Computed values

AgPd in Fd-3m was studied in BEEF-vdW (remark: doubtful), where its density of states within about 0.2 eV of the Fermi energy equals 0.516 states/eV per atom.
Within DFT-PBEsol, InCuSiO4 in Imma is found to have a theoretical band gap of 0.3 eV.
2H-CuScO2 in P63/mmc (applied [0001]–[11-20] shear of +3.38%) was studied in DFT (r2SCAN), where its theoretical band gap equals 2.6 eV. When unstrained CuScO2 (3-layer polytype, R-3m) is measured, the optical gap is 3.88 eV (powder, UV-vis absorption spectra).
Within r²SCANh, Mg2Hg2Se3Te in P-4m2 is found to have a theoretical band gap of 1.1 eV.
Within MS-B86bl, Al3Ru2Ta in P4mm is found to have a density of states within about 0.2 eV of the Fermi energy of 0.342 states/eV per atom.
Within DFT-PBEsol, Rb2AsBr5 in I4mm is found to have a directional harmonic mean hole mass ⟨1/m_h*⟩⁻¹ of 1.927 mₑ, a Voigt–Reuss–Hill shear modulus of 6.32 GPa, a Young's modulus E in the Hill approximation of 15.97 GPa, a second-order elastic constant C11 of 18.64 GPa, a second-order elastic constant C12 of 6.32 GPa and a second-order elastic constant C13 of 8.65 GPa.
SnZrBa2N4 in I-4 was studied in hybrid DFT (HSE06), where its theoretical smallest direct gap equals 3.086 eV.
Within DFT (r2SCAN), La3PSeS in C2 is found to have a calculated density of 5.665 g/cm3, a mean NN distance of 2.967 Å, a Se–neighbour distance averaged over the 6 closest atoms of 3.058 Å and a S–neighbour distance averaged over the 6 closest atoms of 3.005 Å.
Within evGW@r²SCAN, dehydroxylated pyrophyllite (Al2Si4O11) (under biaxial strain of +2.25% in the (001) plane, other dimensions fixed) is found to have a theoretical band gap of 8.3 eV.
Within PET-MAD-S 1.6 (machine-learned potential), TaNb3V4Al4 in Pmm2 (+1% biaxial strain in the (001) plane) is found to have a cell volume per atom of 16 Å^3/atom.
Within vdW-DF-cx+U, Al2MnS2Se2 in P1 is found to have a maximum site-projected spin moment of 4.559 μ_B.
Within DFT (r2SCAN), CsNO2 in Amm2 (remark: doubtful) is found to have an electron effective mass m* of 2.62 mₑ.
Mg2SrBa3P4 in Cm was studied in DFT (r2SCAN), where its Ba–neighbour distance averaged over the 7 closest atoms equals 3.377 Å and its Sr–neighbour distance averaged over the 7 closest atoms equals 3.187 Å.
Within HISS, Al3Cu in P21/m (remark: doubtful: the k-mesh, or the interpolation on it, may be too coarse) is found to have a density of states within about 0.2 eV of the Fermi energy of 0.298 states/eV per atom.
MoSiGe in P3212 (biaxial ε_∥ = -0.75%, (0001) plane) was studied in PBEsol+DMFT, where its largest screened d-shell local moment in the paramagnetic phase equals 0.074 μ_B and its instantaneous d-shell moment (maximum over sites) equals 1.694 μ_B.
Within G0W0+BSE, NbKF6 in Fm-3m is found to have an exciton binding energy (lowest direct state) of 4.840 eV, an energy of the lowest optically active exciton of 7.198 eV and an index of refraction at 589 nm (excitons included) of 1.327.